Calculated properties

Crystal  Space group  System  Method  Result  experiment
monoclinic Cd<sub>3</sub>TeO<sub>6</sub>  -  (001) in-plane biaxial strain of -1%  PET-MAD-S 1.6 (machine-learned potential)  energy difference ΔE with respect to the unstrained lattice 1.781 meV atom⁻¹; half-trace of the in-plane stress tensor (compression negative) -2.253 GPa  -
Sc2CoNbO6  C2/m  -  SevenNet-l3i5 (machine-learned potential)  compression modulus 89 GPa  -
AsI<sub>3</sub>  P-31m, No. 162  -  HSE06  calculated band gap E<sub>g</sub> 2.47 eV  AsI3 (R-3): band gap = 2.31 eV (90 K, indirect, optical absorption)
InGaAlP<sub>3</sub>  Imm2, No. 44  (001) in-plane biaxial strain of +2%  PBEsol  atomic volume 22.3 Å³ per atom  -
ZrSiC<sub>2</sub>  P3m1, No. 156  -  HSE06@PBE  calculated band gap E<sub>g</sub> 1.49 eV  -
B<sub>4</sub>Al<sub>4</sub>N<sub>5</sub>P<sub>3</sub>  Pm, No. 6  -  PET-OMat-S (machine-learned potential)  atomic volume 10.1 Å³ per atom  -
α-quartz GeO<sub>2</sub>  P3<sub>1</sub>21, No. 152  -  LDA  calculated E<sub>g</sub>^dir 3.233 eV  band gap = 6.6 eV (hexagonal, quartz type)
Na2CO3  C2/m  -  PBEsol  atomic volume 11.4 Å³ per atom  volume = 11.56 Å³/atom (295 K, diffraction)
BaCaTi2O6  P4/mmm  +1.2% biaxial strain in the (110) plane  LDA  energy difference ΔE with respect to the unstrained lattice 3.932 meV atom⁻¹; half-trace of the in-plane stress tensor (compression negative) 4.568 GPa  -
BaHfH<sub>6</sub>  C2/m, No. 12  -  PBEsol  atomic volume 9.3 Å³ per atom  -
calcite LuBO3  R-3c  -  PBEsol  density 6.908 g/cm3; average nearest-neighbor distance 1.553 angstrom; unit-cell edge length a 4.921 angstrom; c 16.08 angstrom; ⟨d⟩ from the Lu site to its 6 NNs 2.230 angstrom  a = 4.913, c = 16.214 Å (calcite type); LuBO3 (phase not stated): density = 6.9 g/cm³
trigonal CdGeSb₂Se₅  No. 156  +1% biaxial strain in the (0001) plane  rev-vdW-DF2  lattice strain perpendicular to the (0001) planes -1.087 %  -
SrGeCl4  P4/nmm  -  optB88-vdW  atomic volume 25.6 Å³ per atom  -
CsSnClI2  Pmmm  -1.5% uniaxial strain along [010], other dimensions held  LAK  harmonic average of the effective mass of holes over crystal directions 0.390 m_e  -
Li<sub>2</sub>TaNbO<sub>6</sub>  R3, No. 146  uniaxial strain ε = +1% along [0001]  PET-OMAD-S (machine-learned potential)  energy difference ΔE with respect to the unstrained lattice 0.668 meV atom⁻¹; longitudinal stress in uniaxial tension (+) or compression (−) 2.036 GPa  -
FeCo<sub>2</sub>Ni  P-6m2, No. 187  -  PET-OMat-S (machine-learned potential)  c<sub>44</sub> 69.47 GPa; Hill-averaged Poisson ratio 0.273; polycrystalline longitudinal sound velocity 5.353 km s⁻¹; isotropic aggregate V<sub>S</sub> 2.991 km s⁻¹; Debye characteristic temperature from elastic data 448.8 K  -